First-principles data

Task: estimate the r2SCAN+U result for trigonal RuTi$_2$LaNa$_2$O$_9$ (#165).
Answer: largest atomic moment 1.48 μB, magnetisation 0.00 T and lead of parallel spins over the best other order -53 meV per magnetic atom

Task: estimate the r2SCAN+rVV10 result for Mn3CoP3 (C2/m).
Answer: largest atomic moment 3.26 μB, magnetisation 0.49 T, size of the spin polarisation at Fermi level 11 % and lead of parallel spins over the best other order -34 meV per magnetic atom

Task: estimate the DFT-r2SCAN result for zinc-blende vanadium nitride.
Answer: largest atomic moment 0.99 μB, magnetisation 0.00 T, size of the spin polarisation at Fermi level 0.00 % and lead of parallel spins over the best other order -9 meV per magnetic atom

Task: estimate the DFT-r2SCAN result for tetragonal Cu$_3$Ni$_2$Fe$_3$ (#123) (remark: the magnetic order is undecided).
Answer: largest atomic moment 2.96 μB, magnetisation 1.29 T, size of the spin polarisation at Fermi level 50 % and lead of parallel spins over the best other order 2 meV per magnetic atom

Q: What does r2SCAN+U give for rhombohedral Os$_2$Mn$_3$Ba$_5$O$_{15}$ (#166)?
A: The largest atomic moment is 4.11 μB, the magnetisation is 0.24 T, the size of the spin polarisation at Fermi level is 100 % and the lead of parallel spins over the best other order is -53 meV per magnetic atom.

Task: estimate the DFT-r2SCAN result for monoclinic Hf$_3$O$_5$ (#4) (remark: the magnetic order is undecided).
Answer: largest atomic moment 0.12 μB, magnetisation 0.02 T and size of the spin polarisation at Fermi level 27 %

Task: estimate the DFT-r2SCAN result for orthorhombic Ga$_6$FeCo$_5$Sr$_{12}$As$_6$O$_{18}$ (#21).
Answer: largest atomic moment 2.62 μB, magnetisation 0.00 T and size of the spin polarisation at Fermi level 0.00 %

Q: What does DFT-r2SCAN give for triclinic MoNa$_4$Se$_5$ (#2) (remark: the magnetic order is undecided)?
A: The largest atomic moment is 0.18 μB, the magnetisation is 0.00 T and the size of the spin polarisation at Fermi level is 78 %.

Task: estimate the DFT-r2SCAN result for tetragonal Mn$_2$PrSrAs$_2$N (#107) (remark: 4f moments left out).
Answer: largest atomic moment 3.84 μB, magnetisation 0.00 T, size of the spin polarisation at Fermi level 0.00 % and lead of parallel spins over the best other order -174 meV per magnetic atom

Q: What does r2SCAN+rVV10 give for Cu2Au2O3 (I41/amd)?
A: The largest atomic moment is 0.59 μB, the magnetisation is 0.00 T and the lead of parallel spins over the best other order is -36.4 meV per magnetic atom.

Q: What does r2SCAN+rVV10 give for triclinic AuSb$_2$Xe$_2$F$_{12}$ (#2)?
A: The largest atomic moment is 0.50 μB, the magnetisation is 0.00 T and the lead of parallel spins over the best other order is -1 meV per magnetic atom.

Experimentally, Ga2CoMn (Fm-3m) has a saturation moment per atom of 0.335 μB (5 K, magnetometry).
Task: estimate the DFT-r2SCAN result for tetragonal Ga$_2$CoMn (#123).
Answer: largest atomic moment 3.32 μB, magnetisation 0.59 T, size of the spin polarisation at Fermi level 14 % and lead of parallel spins over the best other order 27 meV per magnetic atom